{"formula": "orthorhombic CsPbBr3", "sg": "Pnma, #62", "case": "on the r2SCAN+rVV10 structure", "xc": "B3LYP", "calculated minimum direct band gap [eV]": 3.08}
{"formula": "defect pyrochlore AgSbO3", "xc": "DFT-HSE06", "calculated minimum direct band gap [eV]": 2.17, "measured": "band gap 2.3 eV (powder, spectroscopic ellipsometry)"}
{"formula": "tetragonal CdMoTeO6", "sg": "P-42_1m, #113", "xc": "PBE0", "calculated minimum direct band gap [eV]": 5.40, "measured": "band gap 3.59 eV (tetragonal)"}
{"formula": "orthorhombic BiSeI", "sg": "Pnma, #62", "case": "on the r2SCAN+rVV10 structure", "xc": "r2SCAN0", "calculated minimum direct band gap [eV]": 3.03, "measured": "BiSeI (Pnma): smallest direct gap 1.39 eV (film, room-temperature photoluminescence peak)"}
{"formula": "rock-salt SnTe", "sg": "Fm-3m", "xc": "r2SCANh", "calculated minimum direct band gap [eV]": 0.40, "measured": "band gap 0.3 eV (0 K)"}
{"formula": "antifluorite Na2Se", "xc": "DFT-HSE06", "calculated minimum direct band gap [eV]": 2.95}
{"formula": "tetragonal CsAuBr3 perovskite", "sg": "I4/mmm, #139", "case": "on the r2SCAN+rVV10 structure", "xc": "HSE06 with spin-orbit coupling", "calculated minimum direct band gap [eV]": 0.78, "measured": "band gap 1.6 eV"}
{"formula": "tetragonal AgAlTe2", "sg": "I-42d, #122", "case": "on the r2SCAN+rVV10 structure", "xc": "evGW0", "calculated minimum direct band gap [eV]": 2.44, "measured": "band gap 2.27 eV (chalcopyrite, direct)"}
{"formula": "cubic perovskite CsCaCl3", "sg": "Pm-3m", "xc": "DFT-r2SCAN", "calculated minimum direct band gap [eV]": 6.37}
{"formula": "rock-salt BaTe", "case": "on the r2SCAN+rVV10 structure", "xc": "HSE06 with spin-orbit coupling", "calculated minimum direct band gap [eV]": 2.41}
{"formula": "cubic ZrW2O8", "sg": "P2_13, #198", "case": "on the r2SCAN structure", "xc": "G0W0@r2SCAN", "calculated minimum direct band gap [eV]": 6.07, "measured": "band gap 4.0 eV"}
{"formula": "orthorhombic Na2ZnSn2S6", "sg": "Fdd2, #43", "xc": "r2SCAN+rVV10, corrected for spin-orbit coupling", "calculated minimum direct band gap [eV]": 2.18, "measured": "band gap 2.71 eV (orthorhombic)"}
{"formula": "LiEuPSe4", "sg": "Ama2", "case": "on the r2SCAN+rVV10 structure", "xc": "HISS", "calculated minimum direct band gap [eV]": 1.94, "measured": "optical gap 2.0 eV (at an unstated temperature)"}
{"formula": "Sm2O3", "sg": "C2/m", "xc": "optB86b-vdW", "remark": "4f levels left out", "calculated minimum direct band gap [eV]": 3.92, "measured": "Sm2O3 (B-form, C2/m): optical gap 5.04 eV (film, 298 K, UV absorption edge)"}
{"formula": "α-Cd3P2", "sg": "P42/nmc", "case": "on the r2SCAN structure", "xc": "DD-RSH-CAM with spin-orbit coupling", "calculated minimum direct band gap [eV]": 0.58, "measured": "band gap 0.5 eV (tetragonal, approximate value)"}
{"formula": "γ-CuI", "case": "on the r2SCAN+rVV10 structure", "xc": "LAK", "calculated minimum direct band gap [eV]": 1.97, "measured": "band gap 2.9 eV (298 K, direct)"}
{"formula": "rhombohedral LaAlO3", "xc": "PBE0", "calculated minimum direct band gap [eV]": 6.25, "measured": "band gap 5.6 eV (perovskite)"}
{"formula": "O3-LiCoO2", "xc": "vdW-DF-cx", "calculated minimum direct band gap [eV]": 1.12}
{"formula": "β-RuP4", "sg": "P-1", "case": "on the r2SCAN structure", "xc": "G0W0@r2SCAN", "calculated minimum direct band gap [eV]": 1.83, "measured": "band gap 0.64 eV (h, triclinic, powder, 400 to 550 K, thermal gap, twice the resistivity activation energy, resistivity vs temperature)"}
{"formula": "wurtzite CdSe", "case": "on the r2SCAN+rVV10 structure", "xc": "B3LYP", "calculated minimum direct band gap [eV]": 1.77, "measured": "band gap 1.73 eV (wurtzite)"}
{"formula": "CdI2-type GeI2", "sg": "P-3m1, #164", "case": "on the r2SCAN+rVV10 structure", "xc": "evGW0", "calculated minimum direct band gap [eV]": 3.01, "measured": "band gap 2.59 eV (optical measurement)"}
{"formula": "delafossite CuInO2", "xc": "PBE0", "calculated minimum direct band gap [eV]": 3.40}
{"formula": "rhombohedral Na3Li(SO4)2·6H2O", "sg": "R3c, #161", "xc": "B3LYP", "calculated minimum direct band gap [eV]": 7.11}
{"formula": "Na3AlF6", "sg": "P21/c", "xc": "DFT-HSE06", "calculated minimum direct band gap [eV]": 9.18}
{"formula": "vacancy-ordered double perovskite Rb2SnBr6", "case": "on the r2SCAN+rVV10 structure", "xc": "CAM-B3LYP", "calculated minimum direct band gap [eV]": 4.90}
{"formula": "K2CuIn3Se6", "sg": "C2/c", "xc": "HSEsol", "calculated minimum direct band gap [eV]": 1.83}
{"formula": "trigonal Cr2N", "sg": "P-31m, #162", "xc": "r2SCAN0", "calculated minimum direct band gap [eV]": 0.84}
{"formula": "huntite-type GdFe3(BO3)4", "xc": "B3LYP", "calculated minimum direct band gap [eV]": 3.65}
{"formula": "calcite-type GaBO3", "case": "on the r2SCAN structure", "xc": "evGW0", "calculated minimum direct band gap [eV]": 7.58}
{"formula": "orthorhombic GdScS3", "sg": "Pnma, #62", "xc": "r2SCAN0", "calculated minimum direct band gap [eV]": 3.88, "measured": "band gap 2.1 eV (optical band gap)"}
{"formula": "monoclinic ZrSe3", "sg": "P2_1/m, #11", "case": "on the r2SCAN+rVV10 structure", "xc": "evGW0", "calculated minimum direct band gap [eV]": 1.66}
{"formula": "Ge", "case": "on the r2SCAN structure", "xc": "TASK", "calculated minimum direct band gap [eV]": 0.74}